Calculated properties

- spinel Ge3N4: vdW-DF-cx isotropic shear modulus 166 GPa, isotropic Young's modulus 401 GPa, isotropic Poisson's ratio 0.209, elastic constant C11 372 GPa, elastic constant C12 158 GPa, elastic constant C13 158 GPa [measured: shear modulus 188 GPa (laser ultrasonics)]
- hcp Mg: PBE0 isotropic shear modulus 25.0 GPa, isotropic Young's modulus 61.7 GPa, isotropic Poisson's ratio 0.233, elastic constant C11 69.9 GPa, elastic constant C12 23.7 GPa, elastic constant C13 20.7 GPa [measured: shear modulus 17.3 GPa (single crystal, Hill average of measured single-crystal constants), Young's modulus 45 GPa (hexagonal), Poisson's ratio 0.291 (293 K, isotropic aggregate), C11 59.4 GPa (hcp, single crystal, 300 K, adiabatic), C12 25.7 GPa (hexagonal, single crystal, 298 K, adiabatic), C13 21.4 GPa (single crystal)]
- Li2GeO3 [Cmc21]: r2SCANh isotropic shear modulus 46.0 GPa, isotropic Young's modulus 115 GPa, isotropic Poisson's ratio 0.250, elastic constant C11 137 GPa, elastic constant C12 47.2 GPa, elastic constant C13 49.3 GPa
- wurtzite ZnO [P63mc]: LDA isotropic shear modulus 42.8 GPa, isotropic Young's modulus 118 GPa, isotropic Poisson's ratio 0.378, elastic constant C11 222 GPa, elastic constant C12 138 GPa, elastic constant C13 124 GPa [measured: shear modulus 45.5 GPa (single crystal, 298 K), Young's modulus 123 GPa (298 K, isotropic average from single-crystal elastic constants), Poisson's ratio 0.345 (isotropic average of measured elastic constants), C11 207 GPa (hexagonal, single crystal, 293 K, ultrasonic), C12 120 GPa (zincite, single crystal, 298 K), C13 105.1 GPa (zincite, single crystal, 298 K)]
- zircon-type GdO4V: r2SCAN+D4 isotropic shear modulus 48.9 GPa, isotropic Young's modulus 131 GPa, isotropic Poisson's ratio 0.341, elastic constant C11 248 GPa, elastic constant C12 46.8 GPa, elastic constant C13 86.6 GPa
- matlockite-type BaClF: rVV10 isotropic shear modulus 20.6 GPa, isotropic Young's modulus 54.1 GPa, isotropic Poisson's ratio 0.315, elastic constant C11 77.8 GPa, elastic constant C12 28.6 GPa, elastic constant C13 39.3 GPa [measured: C11 71.9 GPa (sound velocities), C12 28.2 GPa (sound velocities), C13 31.9 GPa (sound velocities)]
- rutile-type CoF2: B3LYP isotropic shear modulus 34.4 GPa, isotropic Young's modulus 93.1 GPa, isotropic Poisson's ratio 0.353, elastic constant C11 118 GPa, elastic constant C12 99.4 GPa, elastic constant C13 82.5 GPa [measured: shear modulus 39.2 GPa (single crystal, Voigt-Reuss-Hill average of measured single-crystal constants), Poisson's ratio 0.347 (rutile, 298 K, Hill average from single-crystal elastic constants, ultrasonic pulse)]
- zinc-blende ZnS [F-43m]: RPBE isotropic shear modulus 32.0 GPa, isotropic Young's modulus 81.9 GPa, isotropic Poisson's ratio 0.280, elastic constant C11 88.8 GPa, elastic constant C12 48.7 GPa, elastic constant C13 48.7 GPa [measured: shear modulus 30.9 GPa (isotropic average of measured elastic constants), Young's modulus 74 GPa (polycrystal, CVD, treated at high temperature and pressure), Poisson's ratio 0.29 (sphalerite, CVD material), C11 98.1 GPa (zinc blende), C12 65.3 GPa (zincblende, 300 K)]